| compound | space group | case | theory | remark | result | expt. |
|---|---|---|---|---|---|---|
| BN | F-43m | - | DFT-PBEsol | - | electron effective mass 0.38 m₀ | - |
| cubic Ru2CuAl | Fm-3m, no. 225 | - | DFT-PBEsol | - | density of states within about 0.2 eV of the Fermi energy 1.192 states/eV per atom; mean Fermi velocity ⟨vF⟩ 3.629 10⁵ m/s; Hill-averaged shear modulus GH 101.3 GPa; Young's modulus (Voigt–Reuss–Hill average) 264.9 GPa; unscreened plasma energy averaged over polarisation directions 6.644 eV; (ρλ)_avg over directions 5.283 10⁻¹⁶ Ω m² | - |
| trigonal TiMoC | P3m1, no. 156 | - | DFT-PBEsol | - | wavenumber of the lowest-lying optical phonon at the Brillouin zone centre (negative if imaginary) 179.4 cm⁻¹ | - |
| cubic ordered ZnTe0.75Se0.25 | P-43m, no. 215 | - | DFT-PBEsol | - | directionally averaged hole effective mass (harmonic mean) 0.182 m₀; Hill-averaged shear modulus GH 24.63 GPa; Young's modulus (Voigt–Reuss–Hill average) 64.00 GPa; highest zone-center phonon frequency of the computed cell 190.3 cm⁻¹; ΔH_mix relative to ZnSe (F-43m) and ZnTe (F-43m) 16.27 meV/atom; VRH Poisson's ratio 0.299 | - |
| famatinite-type In0.25Ga0.75P | - | - | DFT-PBEsol | - | bulk modulus K 79 GPa | - |
| tetragonal LaScP2 | P4/mmm, no. 123 | - | DFT-PBEsol | - | volume 23 Å³ per atom | - |
| O3-NaScO2 | R-3m, no. 166 | -1% equibiaxial strain in (0001) | DFT-PBE | - | directionally averaged hole effective mass (harmonic mean) 0.995 m₀ | - |
| 6H-silicon carbide | P63mc, no. 186 | initialized in form 1 of P63mc | DFT-PBEsol | without LO-TO splitting | highest Γ-point phonon frequency 931 cm⁻¹ | SiC (3C (zinc blende), F-43m): highest zone-centre phonon = 797.5 cm⁻¹ (292 K, FTIR reflectance) |
| KLi3 | Fm-3m | - | DFT-PBEsol | - | calculated bandgap energy 0.0 eV | - |
| CuAu-ordered GaP0.5As0.5 | - | - | PET-OMAD-S (machine-learned potential) | without LO-TO splitting | highest Γ-point phonon frequency 340 cm⁻¹ | - |
| tetragonal LaRuSi3 | I4mm, no. 107 | - | DFT-PBEsol | - | basal-plane resistivity due to electron-phonon scattering at 300 K 27.28 μΩ·cm; c-axis electron-phonon resistivity at 300 K 17.74 μΩ·cm; average distance an electron travels between collisions at 300 K 7.883 nm | - |
| B2 ScRu | Pm-3m, no. 221 | - | DFT-PBEsol | - | ρ(300 K) 8 μΩ·cm | - |